S₄TeZr in P2/m, [100], [010] shear strain component = +1.8% by PET-OMat-S+D3(BJ) (machine-learned potential) → energy relative to the unstrained cell 0.216 meV/atom, shear stress 0.172 GPa
O₅Pd₂Y₂ in P4₂/m by DFT (PBEsol) → calculated band gap 1.33 eV
CaInLaGa in F-43m by r2SCAN meta-GGA → resistivity at 300 K 42.1 μΩ cm
PdGe in R-3m by r2SCAN meta-GGA → density 8.505 g/cm³, mean distance to the nearest neighbour 2.487 Å, lattice constant a 4.053 Å, lattice constant c 14.74 Å, mean distance from the Pd site to its 7 nearest neighbours 2.626 Å
InGa3VSb5 in R3m by WC → density of states within about 0.2 eV of the Fermi level 0.291 states/eV per atom, spin polarisation near the Fermi level 78.70 %, largest spin moment on one atom 2.395 μB
As₃Sr in C2/m by vdW-DF2 → formation energy -0.58 eV per atom
Hg3SnS2Te2 in P3m1, at 6 GPa by r2SCAN+SOC → density of states within about 0.2 eV of the Fermi level 0.156 states/eV per atom
SnTi2S6 in C2/m, on the lattice of SnTi2Se6 by r2SCAN+rVV10 (remark: without LO-TO splitting) → highest zone-center phonon frequency 363 cm⁻¹
Cr₂In₃NiO₆ in C2/m by vdW-DF-cx (remark: not the ground state; doubtful: it includes the strain energy of another functional's geometry) → formation energy -1.48 eV per atom
Ag₃PS₄ in Pmn2₁, +1% biaxial strain parallel to (100), zero out-of-plane strain by GW (G0W0 from r2SCAN) → calculated band gap 2.06 eV [observed: unstrained Ag3PS4 (Pmn21): band gap 2.43 eV (powder, diffuse reflectance)]
Pb₄S₃Se₂Sn in Imm2, biaxial ε∥ = -1%, (100) plane by rev-vdW-DF2 → volume 28.1 Å³ per atom
AlN₃Sc₂ in C2/m by DD-r2SCANH → calculated smallest direct gap 2.527 eV
SSeSr₆Te₄ in C2/m by r2SCAN meta-GGA → volume 34.8 Å³ per atom
Ga₂In₃N₈Sc₃ in P2/m, biaxial ε∥ = +1.2%, (010) plane by r2SCAN+D3(BJ)+SOC → energy relative to the unstrained cell 4.277 meV/atom, mean in-plane stress, positive in tension 4.976 GPa
Ba₂O₆PbZr in Fm3̄m by PBEsol0 → calculated smallest direct gap 4.595 eV
Ti2GeO in R3m by DFT (PBEsol) → formation energy -1.46 eV per atom
rock-salt NZr in Fm3̄m, -2.4% biaxial strain parallel to (111), zero out-of-plane strain by DFT (PBEsol) → density of states within about 0.2 eV of the Fermi level 0.306 states/eV per atom, mean Fermi velocity 10.61 10⁵ m/s, energy relative to the unstrained cell 27.05 meV/atom, mean in-plane stress, positive in tension -16.32 GPa
CaFePtSi₂ in I4̄m2 by r2SCAN meta-GGA → formation energy -0.67 eV per atom
AlAs₂Ga₄InSb₄ in C2 by DFT-LDA → volume 26.8 Å³ per atom
Zr2Ta2SiGe in Imma, +1% biaxial strain in the (001) plane by OFR2 → density of states within about 0.4 eV of the Fermi level 0.441 states/eV per atom
Sc2SbBi in P63/mmc by SevenNet-l3i5 (machine-learned potential) → lowest optical phonon at the zone centre (negative if imaginary) 47.35 cm⁻¹
CuHfRuSi₂ in I4̄m2, biaxial ε∥ = +0.75%, (001) plane by DFT (PBEsol) → lowest optical phonon at the zone centre (negative if imaginary) 115.8 cm⁻¹
SiGe4C in P3m1, +2.25% uniaxial strain along [1-100], other dimensions held by DFT (PBEsol) → lowest optical phonon at the zone centre (negative if imaginary) 63.38 cm⁻¹
NiP₄Pd₃Ru₄ in P4̄3m by PBEsol+DMFT → largest lasting moment of a d shell in the paramagnet 0.104 μB, largest instantaneous moment of a d shell 1.495 μB, mass enhancement of the quasiparticles 1.163
La2AgGa3 in P3m1 by r2SCAN meta-GGA → formation energy -0.64 eV per atom
CuV₃ in Cmmm by DFT (PBEsol) → transverse speed of sound in a polycrystal 2.845 km/s, elastic Debye temperature 410.9 K
CsIr₃O₆Rb₂ in Cm by HSE06 hybrid DFT → volume 14.3 Å³ per atom
AuBaPSr in F4̄3m by r2SCAN meta-GGA → density 6.566 g/cm³, mean distance to the nearest neighbour 3.338 Å, lattice constant a 7.709 Å, mean distance from the P site to its 8 nearest neighbours 3.338 Å
CaGeTeSe in P2/m by DFT (PBEsol) → hole mass (harmonic mean over directions) 0.521 m_e, shear modulus (Hill average) 32.19 GPa, Young's modulus (Hill average) 79.83 GPa, highest zone-centre vibration of the computed cell 233.2 cm⁻¹, Poisson's ratio (Hill average) 0.240, longitudinal speed of sound in a polycrystal 4.327 km/s
BBaPRu₂ in I4mm by SevenNet-l3i5 (machine-learned potential) → lowest optical phonon at the zone centre (negative if imaginary) 68.74 cm⁻¹
La3AuGa2 in P4/mmm, -1.5% biaxial strain in the (001) plane by PET-OMat-S (machine-learned potential) (remark: without LO-TO splitting) → highest zone-center phonon frequency 133 cm⁻¹
ordered Mg₀.₄Zn₀.₆S in R3m by TM → calculated smallest direct gap 2.505 eV